1. Li₂Ba₂Cd₃Sn₃ (Cm), under biaxial strain of -2.25% in the (100) plane: PET-OMAD-S (machine-learned potential) V/N 25.9 A^3/atom
2. sodium bismuth sulfide (NaBiS₂) (R3̄m), under 3 GPa pressure: PET-OMat-S+D3(BJ) (machine-learned potential) V/N 21.9 A^3/atom
3. Ga₂AsBi (R3m): DFT (PBEsol) V/N 27.2 A^3/atom
4. MnZnO₂ (Pmc2₁), under biaxial strain of -3% in the (001) plane: optB88-vdW V/N 12.5 A^3/atom
5. willemite-II silicon nitride: GFN1-xTB (tight binding) V/N 10.4 A^3/atom [measured: Si3N4 (P63/m): volume = 10.40 Å³/atom (295 K, diffraction)]
6. ordered Si₀.₅Sn₀.₅ (Cm): DFT (PBEsol) V/N 26.7 A^3/atom
7. ordered NiSi₀.₂₅Ge₀.₇₅ (Pm), under biaxial strain of -1% in the (001) plane: DFT (PBEsol) V/N 12.7 A^3/atom
8. Cd8Se3Te5 (Pm), -3.6% uniaxial strain along [010]: bond-order (force field) V/N 31.0 A^3/atom
9. ordered In₀.₅Ga₀.₅N (P4/mmm), under 20 GPa pressure: GFN1-xTB (tight binding) V/N 11.0 A^3/atom
10. AsSb (R3m): DFT (PBE) V/N 27.1 A^3/atom [measured: AsSb (R-3m): volume = 25.35 Å³/atom (diffraction)]
11. CuBiOTe (P4/nmm): DFT (PBE) V/N 20.1 A^3/atom
12. wurtzite ZnO (P63mc): rigid-ion Morse (force field) V/N 11.6 A^3/atom [measured: volume = 11.90 Å³/atom (298 K, diffraction)]